Calculated properties

HgZn₂S₃ [P3m1, No. 156]; PET-OMAD-S (machine-learned potential) (remark: without LO-TO splitting); ω_max(Γ) 332 cm^-1
InBNP [P3m1, No. 156]; PBEsol (remark: without LO-TO splitting); ω_max(Γ) 925 cm^-1
antifluorite Mg2Sn [Fm-3m], +1% biaxial strain in the (001) plane; PET-OMat-S (machine-learned potential) (remark: without LO-TO splitting); ω_max(Γ) 208 cm^-1; vs expt.: unstrained Mg2Sn (antifluorite, Fm-3m): highest zone-centre phonon = 221 cm⁻¹ (ceramic, 300 K, Raman spectroscopy)
RuIrCuAg [P4mm, No. 99]; PET-OMat-S (machine-learned potential) (remark: without LO-TO splitting); ω_max(Γ) 237 cm^-1
rock salt KH; MS2 (remark: without LO-TO splitting); ω_max(Γ) 486 cm^-1
Sc₂Al [P6₃/mmc, No. 194]; PET-OMAD-S (machine-learned potential) (remark: without LO-TO splitting); ω_max(Γ) 296 cm^-1
GaBP₂ [P4̄m2, No. 115], P = 4.5 GPa; PBEsol (remark: without LO-TO splitting); ω_max(Γ) 698 cm^-1
ordered Mg₀.₅Hg₀.₅Se [P4̄m2, No. 115]; PBEsol (remark: without LO-TO splitting); ω_max(Γ) 278 cm^-1
HfMoN2 [P-6m2], on the lattice of HfNbN2; PET-OMAD-S (machine-learned potential) (remark: without LO-TO splitting); ω_max(Γ) 549 cm^-1
MoRu2Al [P4/mmm]; PBEsol (remark: without LO-TO splitting); ω_max(Γ) 330 cm^-1
Ir₂CS [P6₃/mmc, No. 194]; r2SCAN (remark: without LO-TO splitting); ω_max(Γ) 384 cm^-1
zinc-blende ZnS [F-43m]; PBEsol (remark: without LO-TO splitting); ω_max(Γ) 281 cm^-1; vs expt.: highest zone-centre phonon = 277 cm⁻¹ (Raman scattering at room temperature)